monoclinic HfW<sub>2</sub>NbSi<sub>4</sub> (hafnium tungsten niobium silicide) (No. 6) / MACE-MPA-0 (machine-learned potential) / heat of formation: -0.3 eV per atom
tetragonal RhCu<sub>3</sub> intermetallic (No. 139) / DFT-PBEsol / volume per atom: 12 Å³/atom
orthorhombic BaAg<sub>2</sub>SiTe<sub>4</sub> (No. 23) / DFT-r2SCAN / D<sub>calc</sub>: 5.674 g/cm^3 / ⟨d<sub>NN</sub>⟩: 2.714 Å / length of lattice vector a: 7.473 Å / b: 7.913 Å / length of lattice vector c: 8.824 Å / ⟨d⟩ from the Te site to its 3 NNs: 2.822 Å
tetragonal MnIn intermetallic (No. 123) / r2SCAN+rVV10 / net spin moment: 1.9 Bohr magnetons per atom
triclinic Ag<sub>4</sub>Zn<sub>2</sub>Si<sub>2</sub>Se<sub>3</sub>S<sub>5</sub> (No. 1) / GW (G0W0@r2SCAN) / computed band gap: 2.6 eV
rhombohedral InScO<sub>3</sub> (indium scandium oxide) (No. 155) / DFT-PBEsol / computed smallest direct gap: 3.107 eV
orthorhombic Ga<sub>2</sub>Al<sub>4</sub>N<sub>3</sub>As<sub>3</sub> (No. 25) / DFT-HSE06 (remark: without LO-TO splitting) / highest optical phonon frequency at Γ: 626 cm-1
triclinic Si<sub>9</sub>Ge<sub>3</sub>N<sub>16</sub> (No. 1) / DFT-r2SCAN (remark: doubtful) / direction-averaged hole mass m<sub>h</sub> (harmonic mean): 1.484 mₑ
wurtzite beryllium monosulfide, under biaxial strain of +1.5% in the (11-20) plane / DFT-HSE06 / computed band gap: 4.6 eV [expt.: unstrained BeS (F-43m): band gap 5.5 eV]
monoclinic In<sub>3</sub>GaAlP<sub>5</sub> (indium gallium aluminum phosphide) (No. 8) / PET-OMat-S+D3(BJ) (machine-learned potential) (remark: without LO-TO splitting) / highest optical phonon frequency at Γ: 429 cm-1
cubic Na<sub>2</sub>RuZnC<sub>6</sub>N<sub>6</sub> (No. 225) / DFT-HSE06 / volume per atom: 19 Å³/atom
rhombohedral KScSe<sub>2</sub> (potassium scandium selenide) (No. 160) / DFT-PBEsol / mean clamped-ion dielectric constant: 6.714 / isotropically averaged refractive index n(λ → ∞): 2.591
orthorhombic Cu<sub>2</sub>SiS<sub>2</sub>Te (No. 44) / DFT-HSE06 / highest Γ-point phonon frequency of the simulation cell: 546.3 cm-1
monoclinic SrLaO<sub>4</sub> (strontium lanthanum oxide) (No. 8), ε<sub>biax</sub> = +2.25% in the (100) plane, all other strains zero / DFT-r2SCAN (remark: doubtful: two programs disagree under PBEsol) / d<sub>min</sub>(O–first shell): 1.364 Å
monoclinic NaAuO<sub>2</sub> (sodium aurate) (No. 12) / DFT-PBEsol / length of lattice vector a: 6.630 Å / b: 3.017 Å / length of lattice vector c: 6.147 Å / D<sub>calc</sub>: 7.786 g/cm^3 / ⟨d<sub>NN</sub>⟩: 2.106 Å / cell angle beta (conventional cell): 119.1 °
orthorhombic Mg<sub>2</sub>CdTe<sub>3</sub> (magnesium cadmium telluride) (No. 36) / DD-r2SCANH / computed band gap: 3.3 eV
Rh3P3ICl5 (P31m) / DFT (LDA) / heat of formation: -0.9 eV per atom
hexagonal MnTe (manganese monotelluride) (No. 194) / SevenNet-l3i5 (machine-learned potential) (remark: not the ground state) / heat of formation: -0.1 eV per atom [expt.: formation enthalpy -109 kJ/mol (at 298 K, from electromotive forces at 300–450 K)]
tetragonal MgCdHgTe<sub>3</sub> (magnesium cadmium mercury telluride) (No. 115) / DD-r2SCANH / computed band gap: 1.6 eV
monoclinic PtAu<sub>2</sub> intermetallic (No. 12) / vdW-DF3-opt1 / near-Fermi-level density of states (DOS, window half-width ≈ 0.2 eV): 0.511 states/eV per atom
triclinic Mg<sub>2</sub>Zn<sub>3</sub>CdSe<sub>6</sub> (magnesium zinc cadmium selenide) (No. 1) / DFT-PBEsol / low-frequency dielectric constant: 9
orthorhombic SrO<sub>2</sub> (strontium dioxide) (No. 71) / AFQMC / cohesive energy: 4.486 eV per atom
LaSH (P-6m2) / PET-OMat-S (machine-learned potential) / bulk modulus K: 80 GPa
monoclinic Mg<sub>4</sub>NbS<sub>4</sub>O (No. 8) / DFT-PBEsol / near-Fermi-level density of states (DOS, window half-width ≈ 0.4 eV): 0.437 states/eV per atom / highest Γ-point phonon frequency of the simulation cell: 390.1 cm-1